First-principles data

At the RPBE//rev-vdW-DF2 level, Magnéli phase V5O9 (remark: not checked against measurements; open d shells are described poorly without a U) shows a formation energy of -2.17 eV atom⁻¹. As measured, it has a formation enthalpy of -3380.4 kJ/mol (298 K).
At the RPBE//rev-vdW-DF2 level, iridium(III) bromide (IrBr3) in C2/m (remark: not checked against measurements; has imaginary modes) shows a formation energy (from solid Ir and Br₂ gas) of -0.25 eV atom⁻¹.
At the rev-vdW-DF2 level, platinum tetrafluoride (PtF4) in Fdd2 (remark: not checked against measurements; has imaginary modes) shows a formation energy of -1.30 eV atom⁻¹. In experiments on PtF4 (Fdd2), the formation enthalpy is -681.2 kJ/mol (at 298 K, by solution calorimetry).
According to rev-vdW-DF2, AlB2-type scandium diboride (remark: not checked against measurements) has a formation energy of -0.89 eV atom⁻¹. In the lab, it shows a formation enthalpy of -307 kJ/mol, or -1.06 eV/atom (298 K, solute-solvent drop calorimetry).
According to optB88-vdW//rev-vdW-DF2, Nb4O5 (niobium oxide) in P42/nmc (remark: not checked against measurements; open d shells are described poorly without a U) has a formation energy of -2.41 eV atom⁻¹.
At the RPBE//rev-vdW-DF2 level, Nb5P3 (niobium phosphide) in Pnma (remark: not checked against measurements) shows a formation energy (from solid Nb and black phosphorus) of -0.90 eV atom⁻¹.
At the rev-vdW-DF2 level, Ti3P (titanium phosphide) in P42/n (remark: not checked against measurements) shows a formation energy (from solid Ti and black phosphorus) of -0.89 eV atom⁻¹.
According to r2SCAN+rVV10//rev-vdW-DF2, triniobium octaiodide (Nb3I8) in R-3m (remark: not checked against measurements; open d shells are described poorly without a U) has a formation energy (from solid Nb and I₂ gas) of -0.95 eV atom⁻¹.
At the RPBE//rev-vdW-DF2 level, Pt2Al in Pnma shows a formation energy of -0.84 eV atom⁻¹. Experiment gives Pt2Al (Pmma) a formation enthalpy of -264 kJ/mol, or -0.9121 eV/atom (quoted from the de Boer 1988 and Pretorius 1991 compilations).
According to r2SCAN+rVV10//rev-vdW-DF2, scandium fluoride (ScF3) in R-3c (remark: not checked against measurements; has imaginary modes; counts from a magnetic state of an element, which rev-vdW-DF2 finds nonmagnetic) has a formation energy of -4.29 eV atom⁻¹. In the lab, ScF3 (Pm-3m) shows a formation enthalpy of -4.177 eV/atom.
According to optB88-vdW//rev-vdW-DF2, hexagonal vanadium diboride (remark: not checked against measurements) has a formation energy of -0.71 eV atom⁻¹. When VB2 (P6/mmm) is measured, the formation enthalpy is -203.9 kJ/mol (hexagonal).
At the rev-vdW-DF2 level, hafnium tribromide (HfBr3) in P63/mcm (remark: not checked against measurements; has imaginary modes; open d shells are described poorly without a U) shows a formation energy (from solid Hf and Br₂ gas) of -1.55 eV atom⁻¹.
According to RPBE on r2SCAN geometries, vanadium nitride (VN) in P-6m2 has a formation energy of -0.97 eV atom⁻¹. Measurements on VN (B1, Fm-3m) find a formation enthalpy of -217.3 kJ/mol.
According to r2SCAN+rVV10 on rescaled r2SCAN geometries, Nb2N in P-31m has a formation energy of -1.11 eV atom⁻¹. In the lab, Nb2N (P-31m) shows a formation enthalpy of -255.6 kJ/mol (298.15 K, combustion bomb calorimetry).
According to r2SCAN+rVV10//rev-vdW-DF2, the Zr-Zn compound ZrZn22 in Fd-3m (remark: not checked against measurements) has a formation energy of -0.08 eV atom⁻¹.
According to rev-vdW-DF2, hexagonal tantalum disilicide has a formation energy of -0.44 eV atom⁻¹. In experiments on it, the formation enthalpy is -28 kcal/mol (approximate value).